Crystal; Symmetry; System; experiment; Functional; Remark; Result
Rb2CrI6O18; P-1; -; -; DFT (r2SCAN); -; total magnetic moment per atom 0.07 μB/atom
CaCoSi2O6; C2/c; no spin; -; HSEsol; doubtful; computed E_gap 0.00 eV
Os4HgPb; #187; -; -; DFT-PBE; -; total magnetic moment per atom 0.27 μB/atom
HfZrTaN3; #156; -; -; SevenNet-0 (machine-learned potential); -; bulk modulus 303 GPa
BaSrTi2O6; P4/mmm; at 6 GPa; Ba0.5Sr0.5TiO3 (alloy, Pm-3m): optical gap 3.2 eV (film, spin-coated at 8000 rpm on Si, annealed at 850 C, Tauc plot from reflectance); HSEsol; -; computed E_gap 3.19 eV
M'-LuTaO4; #13; 5 GPa; -; WC; doubtful: it includes the strain energy of another functional's geometry; enthalpy difference with respect to the P-4m2 structure -146.3 meV per atom
SrMg2PAs; #99; -; -; HSE03; -; computed lowest direct bandgap 2.206 eV
Sn2PbSi5; #35; -; -; DFT (r2SCAN); -; "unit-cell parameter a 8.246 Å; unit cell dimension b 8.364 Å; c-axis length 5.933 Å; mass density 4.748 g/cm3; avg. NN distance rNN 2.490 Å; shortest Pb–X distance (X in the first shell) 2.621 Å"
SbTe; #194; -; -; PBE+D3(BJ); doubtful; density of states N(E) averaged over approximately EF ± 0.2 eV 0.723 states/eV per atom
GaAlSb2; Pmn21; -; -; r²SCAN+D4; -; cell volume per atom 28.8 Å³/atom
WMo2VS8; Pmm2; -; -; DFT-PBE; -; density of states N(E) averaged over approximately EF ± 0.4 eV 0.244 states/eV per atom
ScVSn2; #31; magnetic ordering: ferromagnetic; -; DFT-PBEsol; -; "unit-cell parameter a 4.242 Å; unit cell dimension b 7.078 Å; c-axis length 5.477 Å; mass density 6.731 g/cm3; avg. NN distance rNN 2.754 Å"
TaPO5; C2/c; -3.6% biaxial strain in the (100) plane; -; DFT (r2SCAN); -; "unit-cell parameter a 7.465 Å; unit cell dimension b 7.112 Å; c-axis length 7.156 Å; mass density 5.845 g/cm3; avg. NN distance rNN 1.627 Å; shortest P–X distance (X in the first shell) 1.516 Å"
ordered CdS0.5Se0.5; #156; +1.5% uniaxial strain parallel to [11-20]; -; DFT-PBEsol; -; cell volume per atom 26.4 Å³/atom
Au; -; -; volume 16.96 Å³/atom (diffraction); rev-vdW-DF2; -; cell volume per atom 17.5 Å³/atom
CdTe; -; +1% uniaxial strain parallel to [001]; -; PET-OMAD-S (machine-learned potential); -; "E_strained − E_unstrained 0.289 meV per atom; stress along the uniaxial loading direction (positive for tension) 0.260 GPa"
BaSrHgAs2; #156; +4.5% [1-100] uniaxial strain, lateral dimensions fixed; -; DFT-PBEsol; -; "E_strained − E_unstrained 11.91 meV per atom; stress along the uniaxial loading direction (positive for tension) 2.755 GPa"
ordered In0.75Al0.25P; #38; -1% uniaxial strain parallel to [010]; -; PET-MAD-S 1.6 (machine-learned potential); -; "E_strained − E_unstrained 0.711 meV per atom; stress along the uniaxial loading direction (positive for tension) -0.931 GPa"
ordered BaZr0.5Ti0.5O3; #38; -; -; rigid-ion Morse (force field); doubtful; cell volume per atom 13.9 Å³/atom
NbMoW2S4Se4; #187; -; -; r²SCAN+rVV10; -; cell volume per atom 19.7 Å³/atom
Ge3Bi2Te6; #160; (0001) plane strained biaxially by +1%; unstrained Ge3Bi2Te6 (R3m): volume 28.37 Å³/atom (diffraction); rev-vdW-DF2; -; cell volume per atom 31.0 Å³/atom
B2 FeCo; Pm-3m; -; -; DFT (LDA); -; formation energy per atom 0.02 eV atom⁻¹
TiNbO4; #29; -; -; DFT-PBEsol; -; highest spin moment of any atom 0.383 Bohr magnetons
ZrMoGeSi3; #38; same cell size and shape as WMoGeSi3; -; DFT-PBEsol; -; computed E_gap 0.00 eV
ZnPb3; #225; -; -; DFT (LDA); -; formation energy per atom 0.19 eV atom⁻¹
ordered Mg0.5Zn0.5O; #115; -; Mg0.5Zn0.5O (alloy, P63mc): band gap 4.5 eV (film); GW (G0W0@LDA); -; computed lowest direct bandgap 3.942 eV
ordered PtNiGe0.5Si1.5; #99; -; -; optB86b-vdW; -; density of states N(E) averaged over approximately EF ± 0.2 eV 0.278 states/eV per atom
Fe2CoNi; #160; -; -; WC; -; total magnetic moment per atom 1.83 μB/atom
Hf2RuNiSi2; #166; -; -; PET-OMat-S (machine-learned potential); -; cell volume per atom 17.4 Å³/atom
ordered AlP0.25As0.5Sb0.25; #25; +0.8% uniaxial strain parallel to [100]; -; GFN1-xTB (tight binding); -; cell volume per atom 22.3 Å³/atom
rhombohedral Sb; #166; -; -; MS2; doubtful; density of states N(E) averaged over approximately EF ± 0.2 eV 0.092 states/eV per atom
ordered GaP0.75As0.25; #115; -; GaP0.75As0.25 (alloy, F-43m): band gap 2.12 eV (300 K, indirect, single-crystal epitaxial film, optical measurement); DFT-PBE; -; computed E_gap 1.17 eV